Calculated properties

| formula | symmetry | system | functional | remark | result | experiment |
|---|---|---|---|---|---|---|
| PbCdSe2 | P4/mmm | at 1.5 GPa | r2SCAN | - | D(E) averaged from about 0.2 eV below to about 0.2 eV above EF 0.125 states/eV per atom | - |
| CHf₂ | #166 | - | LDA | - | D(E) averaged from about 0.2 eV below to about 0.2 eV above EF 0.522 states/eV per atom; average band velocity magnitude at EF 3.941 10⁵ m/s | - |
| CoFeSi₄ | #166 | -2.4% biaxial strain in the (0001) plane | PBE | - | D(E) averaged from about 0.2 eV below to about 0.2 eV above EF 0.600 states/eV per atom; average of the two in-plane principal stresses (tension taken as positive) -5.406 GPa | - |
| Ga2AsBi | P-4m2 | at 1.5 GPa | optB86b-vdW | - | D(E) averaged from about 0.2 eV below to about 0.2 eV above EF 0.417 states/eV per atom; average band velocity magnitude at EF 9.997 10⁵ m/s | - |
| CdH₂Li | #123 | at 10 GPa | PBEsol | - | D(E) averaged from about 0.2 eV below to about 0.2 eV above EF 0.148 states/eV per atom; average band velocity magnitude at EF 9.885 10⁵ m/s | - |
| tantalum(IV) selenide (TaSe₂) | #194 | at 1 GPa | PBE+D3(BJ) | - | D(E) averaged from about 0.2 eV below to about 0.2 eV above EF 0.818 states/eV per atom; isotropically averaged Drude plasma energy 2.990 eV; in-plane Drude plasma frequency 3.380 eV; c-axis unscreened plasma energy 1.993 eV; ⟨ρλ⟩ (orientational average) 16.31 10⁻¹⁶ Ω m²; ρ0λ within the basal plane 12.25 10⁻¹⁶ Ω m² | TaSe2 (P63/mmc): plasma energy 0.746 eV (along c, from the spectral weight below 2,000 cm⁻¹, by infrared reflectivity, on a single crystal); TaSe2 (P63/mmc) at ambient pressure: plasma energy 0.746 eV (single crystal, along c, polarised reflectivity) |
| ReSSe₃Ti | #156 | on the lattice of NbReSSe3 | LDA | - | D(E) averaged from about 0.2 eV below to about 0.2 eV above EF 0.685 states/eV per atom; maximum atom-resolved spin moment 0.000 μB | - |
| K2CoPdF6 | P4/mmm | on the lattice of K2CoNiF6 | LDA | doubtful: a missing or small moment may come from starting with too little spin, or none | D(E) averaged from about 0.2 eV below to about 0.2 eV above EF 0.601 states/eV per atom; spin polarization near the Fermi level -67.12 % | - |